Calculated properties

Formula  Symmetry  System  Theory  Remark  Result  experiment
ordered MnAs0.5P0.5  P-6m2  -  DFT (r2SCAN)  -  E_f -0.48 eV atom⁻¹  -
KSrAs  P4/nmm  -  DFT (r2SCAN)  -  volume 38.1 A^3/atom  -
K6MoO3(SO4)F4  P3m1  -  hybrid DFT (HSE06)  -  computed minimum vertical gap between the valence and conduction bands 5.02 eV  -
Zn2NiCo2Se5  C2221  -  DFT (r2SCAN)  -  ρ 5.42 g/cc; energy above the lowest-energy combination of other phases 39 meV per atom; E_coh per atom 3.46 eV atom⁻¹  -
CuNi3O4  I4/mmm  -  DFT (r2SCAN)  -  net magnetization 0.00 μB per atom  -
Li3Sb  Fm-3m  -  DFT (r2SCAN)  the crystal is unstable  oxidative decomposition voltage relative to lithium metal 0.93 V  -
BaFe2P2  I4/mmm  -  DFT (r2SCAN)  -  ρ 5.35 g/cc; energy above the lowest-energy combination of other phases -122 meV per atom; E_coh per atom 4.44 eV atom⁻¹; D(EF) 0.13 per eV per atom  -
Be2CoS3  I-4m2  -  r²SCANh  -  E_f -1.05 eV atom⁻¹  -
SrZn(CO3)2  P-4n2  -  DFT (LDA)  -  volume 12.7 A^3/atom  -
cubic perovskite SrMnO3  -  -  r²SCAN+rVV10  -  net magnetization 0.00 μB per atom  -
LaMn2Si2  I4/mmm  -  DFT (r2SCAN)  -  volume 18.5 A^3/atom  volume = 17.96 Å³/atom (diffraction)
Heusler Ni2MnSb  Fm-3m  double counting: fixed, kelvin: 600  PBEsol+DMFT at 600 K with a fixed double counting  -  DMFT magnetic-ion character of the band-edge states (lesser of the two edge values, 0 if there is no gap or a broad band defines it) 0.0 %  -
Heusler Co2MnSi  Fm-3m  double counting: fixed, kelvin: 600  PBEsol+DMFT at 600 K with a fixed double counting, paramagnetic  -  energy gap from paramagnetic DMFT 0.0 eV; maximum single-axis long-lived local moment of the paramagnetic phase from DMFT 3.3 μ_B; maximum instantaneous local moment along a single axis (DMFT) 3.50 μ_B  Co2MnSi (full-Heusler, Fm-3m): band gap = 0 eV (metallic, no gap)
Mn5FeZn2C2  P4/mmm  -  DFT (r2SCAN)  -  ρ 6.53 g/cc; E_coh per atom 3.98 eV atom⁻¹; D(EF) 0.329 per eV per atom  -
KMnTe2  I-4m2  -  DFT (r2SCAN)  -  net magnetization 1.00 μB per atom  -
MnCo  Pm-3m  -  DFT (r2SCAN)  -  volume 11.5 A^3/atom  -
BaFeON  P2_1  -  DFT (r2SCAN)  -  computed minimum vertical gap between the valence and conduction bands 1.64 eV  -
BeAl2O4  Fd-3m  -  hybrid DFT (HSE06)  -  computed bandgap 8.64 eV  BeAl2O4 (Pnma): band gap = 9.0 eV (approximate value)
NaMn2AlO4  I-42m  -  DFT (r2SCAN)  -  volume 12.5 A^3/atom  -
Cr3Fe2Sn3  P6_3/mmc  -  DFT (PBE)  -  volume 16.6 A^3/atom  -
wurtzite LiF  P63mc  -  DFT (r2SCAN)  the crystal is unstable  oxidative decomposition voltage relative to lithium metal 6.28 V  -
paraelectric BaAl2O4  -  -  DFT (r2SCAN)  -  epitaxial strain on Si(001) (best simple match) 14.0 %  -
tetragonal SrHfO3  I4/mcm  (110) surface  HSE06, with the vacuum from r²SCAN  -  ionization energy I from DFT-HSE06 5.97 eV; EA (HSE06) 0.25 eV  -
anti-Ruddlesden-Popper Ca4Sb2O  I4/mmm  -  r²SCAN+rVV10  -  E_f -1.88 eV atom⁻¹  -
Y2Mn2O3Se2  I4/mmm  -  DFT (r2SCAN)  -  volume 16.6 A^3/atom  -
B2 VMn  -  -  DFT (PBEsol)  -  E_f -0.29 eV atom⁻¹  -
NaMgFeAs2  P3m1  -  DFT (r2SCAN)  -  largest local moment 3.44 μ_B; net magnetization 0.00 T; energetic preference for ferromagnetism over the lowest-lying alternative ordering -323 meV per magnetic atom  -
CrVO3  P63/mmc  -  r²SCAN+U  -  net magnetization 1.00 μB per atom  -
MnFeCo2  Fm-3m  -  DFT (r2SCAN)  -  ρ 8.26 g/cc; E_coh per atom 4.54 eV atom⁻¹; D(EF) 0.39 per eV per atom  -
MnNiAs  F-43m  -  DFT (PBE)  -  volume 14.9 A^3/atom  -
BaFeN2  I-42d  -  DFT (r2SCAN)  -  E_f -0.44 eV atom⁻¹  -
MnNiZn  P4/mmm  -  DFT (r2SCAN)  -  net magnetization 0.00 μB per atom  -